First-principles data

Formula & Symmetry & Case & experiment & Theory & Volume per atom [Å³ per atom] \\
\hline
Sn4SiGe3 & R3m & - & - & GFN1-xTB (tight binding) & 28.2 \\
BaFCl & P-6m2 & - & BaFCl (P4/nmm): volume = 23.25 Å³/atom (diffraction) & PBEsol & 24.2 \\
beta-Cu2HgI4 & I-42m & - & volume = 32.45 Å³/atom (diffraction) & r²SCAN+D3(BJ) & 32.3 \\
famatinite Cu$_3$SbS$_4$ & - & (100)-plane biaxial strain: +2.4% & unstrained Cu3SbS4 (I-42m): volume = 19.49 Å³/atom (diffraction) & r²SCAN+SOC & 19.7 \\